DFT results

Formula; Space group; System; Method; Remark; Volume per atom [Å³ per atom]; experimental value
TaAs2PO10; Fmmm; at 8 GPa; DFT (LDA); -; 9; -
Ga7N3As3Sb; Imm2; -; DFT-PBEsol; -; 18; -
SrRhIrGe₂; I4̄m2; +0.5% biaxial strain parallel to (110); PET-MAD-S 1.6 (machine-learned potential); -; 19; -
Ti₃AuIn₂; P4/mmm; -; DFT (r2SCAN); -; 18; -
ZrPt₇; Fm3̄m; +3% [111] uniaxial strain; EAM (force field); -; 16; -
YGeNO₂; Imma; -; SevenNet-l3i5+D3(BJ) (machine-learned potential); -; 11; -
AuPd₃; Cmmm; P = 6 GPa; OFR2; -; 15; -
CaVF₅; Immm; -; DFT (r2SCAN); not the ground state; 15; -
TiMoFe₂As₄; Pm; -; hybrid DFT (HSE06); -; 16; -
KNbO₃; Pm3̄m; P = 8 GPa; LAK; -; 13; KNbO3 (P4mm) at ambient pressure: volume 12.98 Å³/atom (diffraction)
LiSr₂AuO₄; P4/mmm; -; vdW-DF2; -; 15; -
Zr2FeCo2; Immm; -; DFT-PBEsol; -; 15; -